crystal & symmetry & system & method & remark & net moment [μB per atom] & experiment \\
\hline
orthorhombic CdNi$_{2}$ & Pnma, orthorhombic & - & BEEF-vdW & - & 0.07 & - \\
FeS$_2$Se$_2$W & C2/m & in the unit cell of SnWS$_2$Se$_2$ & rVV10 & - & 0.51 & - \\
tetragonal Fe$_{4}$CoPd$_{2}$Ni & I4/mmm, tetragonal & - & DFT-LDA & - & 1.63 & - \\
monoclinic Gd$_{2}$Mo$_{2}$O$_{7}$ & C2/m, monoclinic & - & HSE & - & 1.27 & Gd2Mo2O7 (cubic pyrochlore, Fd-3m): saturation moment per atom = 1.436 μB (powder, 2.5 K, magnetisation) \\
orthorhombic CaMgV$_{4}$O$_{10}$ & Amm2, orthorhombic & - & HLE17 & - & 0.25 & - \\
trigonal VHf$_{3}$S$_{4}$Te$_{4}$ & P3m1, trigonal & - & rVV10 & - & 0.10 & - \\
cubic Cr$_{4}$PdAlS$_{8}$ & F$\bar{4}$3m, cubic & FM configuration & MVS & - & 0.79 & - \\
tetragonal Ba$_{2}$FeF$_{6}$ & I4/mmm, tetragonal & magnetic moments reversed on every other (110) plane & HSE & - & 0.00 & - \\
trigonal VSn$_{2}$PtTe$_{8}$ & P$\bar{3}$m1, trigonal & - & rev-vdW-DF2 & - & 0.14 & - \\
monoclinic MnTaSe$_{3}$ & P2$_{1}$/m, monoclinic & at 4 GPa & r²SCAN+rVV10 & - & 0.00 & - \\
tetragonal Cs$_{2}$VBr$_{4}$I$_{2}$ & I4/mmm, tetragonal & - & vdW-DF-C09 & doubtful: the cells may be in different spin or electronic states, so their differences needn't come from the stated change & 0.11 & - \\
orthorhombic CuCo$_{5}$ & Cmmm, orthorhombic & +2.25% (100) biaxial strain & GGA-PBEsol & - & 1.35 & - \\
cubic MnCo & Pm$\bar{3}$m, cubic & +4.5% uniaxial strain parallel to [001] & r²SCAN & - & 2.03 & - \\
cubic NpFe$_{2}$ & Fd$\bar{3}$m, cubic & - & r²SCAN+SOC & doubtful & 0.06 & saturation moment per atom = 0.867 μB (cubic Laves phase (MgCu2 type), magnetization) \\
cubic manganese monogermanide (MnGe) & Pm$\bar{3}$m, cubic & - & SCAN & - & 1.89 & MnGe (cubic B20 (FeSi type), P213): saturation moment per atom = 1 μB (ceramic, high-field magnetisation) \\
Ba2MnTeO6 & Fm-3m & - & WC & - & 0.50 & - \\